DFT results

tetragonal Zr2AgCu in P4mm, #99 was studied in HSE06 (remark: without LO-TO splitting), where its top optical phonon equals 222 cm-1.
Within MACE-MPA-0 (machine-learned potential), Sn2GeSi in P-4m2 is found to have an energy of formation of 0.1 eV/atom.
cubic LaScCu2 in Fm-3m, #225 was studied in r²SCAN, where its density equals 6.193 g/cm³, its mean distance to the nearest neighbour equals 3.003 Å, its lattice constant a equals 6.935 Å and its mean distance from the Cu site to its 8 nearest neighbours equals 3.003 Å.
trigonal SrMgCu2Ga2 in P-3m1, #164 was studied in PBEsol, where its bulk modulus equals 63 GPa.
Within PBEsol, hexagonal HfTi2 in P6/mmm, #191 is found to have a volume of 18 Å³/atom.
rhombohedral AlGaSnI6 in R3, #146 (-0.5% uniaxial strain along [1-100]) was studied in rVV10, where its lowest optical phonon at the zone centre (negative if imaginary) equals 25.81 cm⁻¹.
NiAs-type MgSe was studied in SOGGA11-X, where its theoretical smallest direct gap equals 5.218 eV. When MgSe (zinc blende, F-43m) is measured, the band gap is 4.05 eV (300 K).
Within r²SCAN, rhombohedral ordered HgSe0.4Te0.6 in R3m, #160 (+1.5% uniaxial strain along [1-100]) is found to have a theoretical band gap of 0.0 eV.
Within PET-MAD-S 1.6 (machine-learned potential), ZrHfGe2Sb2 in P4mm is found to have a bulk modulus of 91 GPa.
rhombohedral CdZn2S3 in R3m, #160 was studied in HSE06, where its theoretical smallest direct gap equals 2.745 eV.
Within PBEsol, monoclinic InBiS in P21/m, #11 is found to have a theoretical band gap of 0.0 eV.
Within PBEsol, monoclinic ordered Sr0.5Ba0.5O2 in C2/m, #12 is found to have a transverse speed of sound in a polycrystal of 2.762 km/s and an elastic Debye temperature of 373.0 K.
rock-salt ZrN in Fm-3m, #225 (-2.4% biaxial strain in the (111) plane, other dimensions held) was studied in PBEsol (remark: without LO-TO splitting), where its top optical phonon equals 554 cm-1.
tetragonal Co2Pt2IrAl in P4mm, #99 was studied in LDA+SOC, where its net moment equals 0.6 μB/atom.
Within optB88-vdW, La2Ag2O5 in C2/m (-1.5% biaxial strain in the (100) plane) is found to have a density of states within about 0.2 eV of the Fermi level of 0.285 states/eV per atom.
Pb2Hg2STe3 in R3m was studied in r²SCAN, where its energy of formation equals -0.2 eV/atom.
orthorhombic Nb5Ni in Cmmm, #65 (-2% biaxial strain in the (001) plane) was studied in MACE-MPA-0 (machine-learned potential), where its volume equals 17 Å³/atom. When unstrained Nb5Ni (Fd-3m) is measured, the volume is 16.44 Å³/atom (diffraction).
Within HSE06, monoclinic Hg6S2Te3Se in Cm, #8 is found to have an energy of formation of -0.2 eV/atom.
AgAlSe2 in P-4m2 was studied in LDA, where its theoretical band gap equals 0.5 eV. Measurements on AgAlSe2 (I-42d) find a band gap of 2.7 eV (powder, diffuse reflectance).
Within PET-MAD-S 1.6 (machine-learned potential), monoclinic Al5N2PSbAs in Cm, #8 (remark: doubtful: the cells may differ in a second way, such as a distortion that only some of them made, so their differences needn't come from the stated change; without LO-TO splitting) is found to have a top optical phonon of 663 cm-1.
trigonal Ge2Sn4Se5Te in P3m1, #156 was studied in r²SCAN (remark: doubtful), where its hole mass (harmonic mean over directions) equals 0.180 m_e.
Within WC, hexagonal Pd6Ge2Si in P-62m, #189 (on the lattice of Ni6Ge2Si) is found to have a density of states within about 0.2 eV of the Fermi level of 0.190 states/eV per atom.
monoclinic ZrTa5 in P2/m, #10 was studied in HSE12+SOC, where its theoretical band gap equals 0.0 eV.
monoclinic Rb2PdAsP in P21/m, #11 (+2.4% biaxial strain in the (001) plane, other dimensions held) was studied in PET-MAD-S 1.6 (machine-learned potential), where its energy relative to the unstrained cell equals 4.677 meV/atom and its mean in-plane stress, positive in tension equals 0.992 GPa.